DFT results

[PBE+D3] silicon disulfide [P2_1/c, #14], 2D sheet, 1-layer-thick film: electron affinity χ = 3.24 eV
[PBEsol] Hf3S4Se2, Zr substituting for Hf (next to 5 S and 1 Se) in a sheet, 1 in 9: electron affinity χ = 5.15 eV
[PBE] ordered LiTa0.5Nb0.5O3(11-20) [R-3, #148], 7.8 Å thick film: electron affinity χ = 4.20 eV
[PBEsol] Ca3S2Se [P-6m2], (11-20) surface, 8.0 Å film: electron affinity χ = 2.44 eV
[HSE06@PBE] B2 rubidium chloride(110), 11.0 Å thick film: electron affinity χ = 0.95 eV; vs experiment: RbCl (Fm-3m): electron affinity = 0.5 eV (film, photoelectric yield with synchrotron radiation)
[r2SCAN+rVV10] wurtzite mercuric telluride(11-20) [P6_3mc, #186], 11.5 Å thick film: electron affinity χ = 4.29 eV; vs experiment: HgTe (F-43m): electron affinity = 5.5 eV
[LDA] silver copper sulfide(010) [Cmcm, #63], 10.1 Å thick film: electron affinity χ = 4.78 eV
[PBE+D3(BJ)] Cu2GaBS4(100) [I-4, #82], 10.2 Å thick film: electron affinity χ = 4.45 eV